r²SCAN, for the best-conducting or the mean polarisation predicts that Zr₆N₅ (C2/m) (remark: above a zero of ε1 at 3.67 eV that is too damped to count) has a lowest plasmon energy (best-conducting or mean polarization) of 14.42 eV. r2SCAN meta-GGA predicts that the (112) facet of Al₅RhPa (P4/mmm) has an E_vac − EF of 4.11 eV. r²SCAN+rVV10 predicts that Nb₂LiSe₄ (P-3m1) has a net spin moment of 0.00 μB/atom. r2SCAN meta-GGA predicts that Ca3Ga2P4 (C2/c) has a B0 of 61 GPa. r2SCAN meta-GGA gives MgHg4Te5 (I-4) a high-frequency dielectric constant ε∞ (r2SCAN) of 11.58. r2SCAN meta-GGA gives Pd₄SrSi₂ (P4₂/mnm) a modulus of rigidity (G) of 50 GPa and an elastic modulus (E) of 132 GPa. r²SCAN, quasi-harmonic to first order predicts that AlIn₂N₃ (Cmc2₁) has a direction-averaged linear expansion coefficient αL(300 K) computed with the r2SCAN functional of 3.8 ppm/K, an average linear thermal expansion coefficient from 300 to 1000 K calculated with r2SCAN of 5.2 ppm/K, an average Grüneisen parameter at room temperature (r2SCAN) of 0.81 and a thermal pressure coefficient αK_T at room temperature calculated with r²SCAN of 1.79 MPa/K. r²SCAN+U predicts that CuNa₂F₄ (P2₁/c) (remark: without scattering by spins) has a BTE-calculated LTC along the a axis at room temperature using r2SCAN+U of 2.65 W/(m K), a κ_lat,b (300 K, BTE, r²SCAN+U) of 2.12 W/(m K), a lattice thermal conductivity along the c axis at room temperature (BTE, r2SCAN+U) of 2.15 W/(m K), a largest principal value of the r2SCAN+U BTE lattice thermal conductivity tensor at room temperature of 3.08 W/(m K) and an orientation-averaged κph at room temperature with all elements monoisotopic (Boltzmann transport, r2SCAN with a Hubbard U correction) of 2.32 W/(m K). HSE06+D3 predicts that ThTe₃ (P2₁/m) has a mean atomic volume of 33.0 Å³ per atom. r2SCAN meta-GGA predicts that the (02-27) facet of Sc₄Sr₃O₉ (R3) has a surface formation energy of 1.23 J m⁻². r²SCAN+rVV10 gives the (40-3) facet of PdNb₂Te₆ (C2/m) a surface formation energy of 0.29 J m⁻². r²SCAN, with independent particles predicts that TiGe₄O₁₀ (P-1) (gap: own, wavelength: 633, pitch: 285, height: 316) has a film refractive index at 633 nm of 2.21 and a film k at 633 nm of 0.00. Meep, on r²SCAN predicts that Ru₂O₅ (C2/c) has an extinction ratio of the wire-grid polariser at a wavelength of 248 nm of 22.6 dB and a wire-grid polarizer transmittance at 248 nm of 46 %. r²SCAN's bands fitted to HSE06's (with spin-orbit coupling) predicts that AlTaO4 (C2/m) has an electronic band gap used (HSE06 hybrid functional, spin-orbit effects included) of 5.75 eV. r²SCAN+U predicts that VMg₃O₄ (Pm-3m) has a mean atomic volume of 9.6 Å³ per atom. AMSET without the carriers' screening of phonons (r²SCAN's bands fitted to HSE06's, with spin-orbit coupling) gives InKTe₂ (I4/mcm) a Fröhlich scattering fraction for holes in the impurity-free crystal at room temperature of 98 %, a thermoelectric power factor (PF) anisotropy ratio, best/worst axis, with hole doping optimized for the best axis (AMSET, T = 300 K) of 1.6, a doping-optimised p-type AMSET power factor along the most favourable axis at room temperature of 10.5 μW/(cm K²), an electrical conductivity σ computed with AMSET for 10¹⁹ cm⁻³ hole doping at room temperature of 20 S/cm and a μh (p = 10¹⁹ cm⁻³, 300 K, AMSET) of 12 cm² V⁻¹ s⁻¹. r2SCAN meta-GGA gives the (10-17) facet of TaSc₄N₅ (P6₃/mmc) a surface formation energy of 2.53 J m⁻². DD-r²SCANH with spin-orbit coupling gives GaInS₃ (Cmc2₁) a DD-r²SCANH direct–fundamental gap difference Eg,dir − Eg of 0.14 eV. r2SCAN meta-GGA predicts that the (21-30) facet of PtCs₂C₂ (P-3m1) has a surface formation energy of 0.31 J m⁻². strained cells' levels (r²SCAN, without spin-orbit coupling) predicts that CuGaSeS (Cc) (temperature: 300, bands: hse06, carriers: electrons, doping: 19) has a conduction-band deformation potential of 6.8 eV. HSE06 with spin-orbit coupling predicts that dolomite-type SrSnB₂O₆ has an n-side electron DOS mass of 0.69 m_0 and a theoretical Eg^dir − Eg of 0.51 eV. r²SCAN+rVV10 predicts that TaPaO₅ (C2/c) has a B0 of 210 GPa. r²SCAN+rVV10 predicts that Ge₂TeS₂ (Cc) has a phonon thermal conductivity κph in the direction where it is highest, from the Boltzmann equation with r2SCAN at room temperature of 0.80 W/(m K). r2SCAN meta-GGA predicts that Ga₆PdLa (P4/mmm) has a line resistivity at 8 nm linewidth and 300 K (square cross-section, r2SCAN) of 36.8 μΩ cm. rev-vdW-DF2 predicts that GaBa₄O (P2₁/m) has a mean atomic volume of 39.2 Å³ per atom. HSE06 hybrid DFT predicts that rhombohedral GaF₃ has a theoretical bandgap energy of 7.75 eV. In experiments on it, the band gap is 9.8 eV. r2SCAN meta-GGA predicts that the (112) surface of La2Be2O5 (C2/c) (remark: may be polar) has a surface formation energy of 1.23 J m⁻². r2SCAN meta-GGA gives the (110) facet of SnCd₂SiN₄ (Pmn2₁) a surface formation energy of 1.43 J m⁻². HSE06 hybrid DFT gives cubic ZrBaO₃ a theoretical bandgap energy of 4.71 eV. Experimentally, it has an optical gap of 4.76 eV (assuming an indirect gap, at an unstated temperature, from a Tauc plot of transmission, on a single crystal). r2SCAN meta-GGA predicts that Sc₃As₂S (P-3m1) has a mean atomic volume of 19.6 Å³ per atom. HSE06 hybrid DFT gives PtTe (P4₂/mmc) a theoretical bandgap energy of 0.00 eV. In experiments on PtTe (orthorhombic), the band gap is 0 eV (a metal, no gap). r2SCAN meta-GGA predicts that D019 Ni₃Zr has a net spin moment of 0.00 μB/atom.